Simulation summary

* hcp Fe (P6_3/mmc), under uniaxial strain of -3% in the [11-20] direction: PET-OMAD-S (machine-learned potential) (remark: without LO-TO splitting) ω_max(Γ) 288 cm^-1
* HfWTi2O8 (C222): PET-OMat-S (machine-learned potential) (remark: without LO-TO splitting) ω_max(Γ) 818 cm^-1
* ordered Sn0.625Si0.375 (P3m1): SevenNet-l3i5 (machine-learned potential) (remark: without LO-TO splitting) ω_max(Γ) 378 cm^-1
* zinc-blende InAs (F-43m), +1.2% biaxial strain in the (111) plane: CHGNet 0.3.0 (machine-learned potential) (remark: without LO-TO splitting) ω_max(Γ) 121 cm^-1 [measured: unstrained InAs (zincblende, F-43m): highest zone-centre phonon = 217.4 cm⁻¹ (300 K, polarized micro-Raman)]
* wurtzite CdSe (P63mc), -0.5% uniaxial strain along [0001]: PET-OMat-S+D3(BJ) (machine-learned potential) (remark: without LO-TO splitting) ω_max(Γ) 187 cm^-1
* rock salt PbSe (Fm-3m): DFT-PBEsol (remark: without LO-TO splitting) ω_max(Γ) 50 cm^-1 [measured: zone-centre TO phonon = 44 cm⁻¹ (NaCl type, 77 K)]
* Al4NP2As (R3m): GFN1-xTB (tight binding) (remark: without LO-TO splitting) ω_max(Γ) 497 cm^-1
* LiNbO3-type LiTaO3: DFT (r2SCAN) (remark: without LO-TO splitting) ω_max(Γ) 917 cm^-1
* TiSiO4 (P-6m2), +0.5% uniaxial strain along [11-20]: DFT-PBE (remark: without LO-TO splitting) ω_max(Γ) 1165 cm^-1
* monoclinic InSe: PET-OMat-S+D3(BJ) (machine-learned potential) (remark: without LO-TO splitting) ω_max(Γ) 209 cm^-1 [measured: InSe (γ (3R), R3m): highest zone-centre phonon = 225 cm⁻¹ (single crystal, A1 nonpolar mode, Raman scattering)]
* NbSe2Br2 (C2/m), +3.6% biaxial (001) strain at constant perpendicular cell length: PBE+D3(BJ) (remark: without LO-TO splitting) ω_max(Γ) 332 cm^-1
* FeB-type TiSi (Pnma), +1% uniaxial strain along [010], other dimensions held: DFT-PBEsol (remark: without LO-TO splitting) ω_max(Γ) 454 cm^-1
* Ca3Ru2O7 (I4/mmm): SevenNet-0 (machine-learned potential) (remark: without LO-TO splitting) ω_max(Γ) 639 cm^-1
* BiSbSe3, two-dimensional crystal: PET-MAD-S 1.6 (machine-learned potential) (remark: without LO-TO splitting) ω_max(Γ) 201 cm^-1
* CaZnO2 (P-4m2): optB88-vdW (remark: without LO-TO splitting) ω_max(Γ) 477 cm^-1
* B2NP (P3m1), under uniaxial strain of +1% in the [1-100] direction: MACE-MPA-0 (machine-learned potential) (remark: without LO-TO splitting) ω_max(Γ) 729 cm^-1
* BiTiO3 (Pm-3m): MACE-MPA-0 (machine-learned potential) (remark: without LO-TO splitting) ω_max(Γ) 482 cm^-1
* ordered Mg0.25Zn0.75Cl2 (Immm): DFT-PBEsol (remark: without LO-TO splitting) ω_max(Γ) 333 cm^-1
* ordered TiSi0.5Ge0.5 (C2/m): DFT-PBEsol (remark: without LO-TO splitting) ω_max(Γ) 351 cm^-1
* HgMg2Se3 (P-3m1): PET-OMat-S (machine-learned potential) (remark: without LO-TO splitting) ω_max(Γ) 282 cm^-1
* MoSeO4 (Cmmm): PET-OMat-S (machine-learned potential) (remark: not the ground state; without LO-TO splitting) ω_max(Γ) 643 cm^-1
* InGaAsSb (R3m), biaxial ε_∥ = +1.2%, (0001) plane: DFT-PBE (remark: without LO-TO splitting) ω_max(Γ) 204 cm^-1
* Zr3SiO8 (Cmmm): DFT-PBEsol (remark: without LO-TO splitting) ω_max(Γ) 803 cm^-1
* zinc-blende GaAs (F-43m): MS2 (remark: without LO-TO splitting) ω_max(Γ) 274 cm^-1 [measured: highest zone-centre phonon = 269.1 cm⁻¹ (polycrystal, 295 K, micro-Raman)]
* TiTaC2 (Pmmn): PET-MAD-S 1.6 (machine-learned potential) (remark: without LO-TO splitting) ω_max(Γ) 631 cm^-1
* Ti3MoSi4 (Pmmm): DFT-PBEsol (remark: without LO-TO splitting) ω_max(Γ) 407 cm^-1
* Th2GaH4 (I4/mcm): MACE-MPA-0 (machine-learned potential) (remark: without LO-TO splitting) ω_max(Γ) 1209 cm^-1
* Sr2TlAsI2 (P-6m2): DFT-PBE (remark: without LO-TO splitting) ω_max(Γ) 161 cm^-1
* Cd2HgS3 (I-4m2), biaxial ε_∥ = -1%, (001) plane: Stillinger-Weber (force field) (remark: without LO-TO splitting) ω_max(Γ) 378 cm^-1
* Ga3PAs2 (Imm2), under uniaxial strain of -2.25% in the [001] direction: PW91 (remark: without LO-TO splitting) ω_max(Γ) 351 cm^-1
* ZrTe2, two-dimensional crystal: PET-OMAD-S (machine-learned potential) (remark: without LO-TO splitting) ω_max(Γ) 224 cm^-1
* Hf4Ti3C3N4 (I4mm): PET-OMat-S (machine-learned potential) (remark: without LO-TO splitting) ω_max(Γ) 625 cm^-1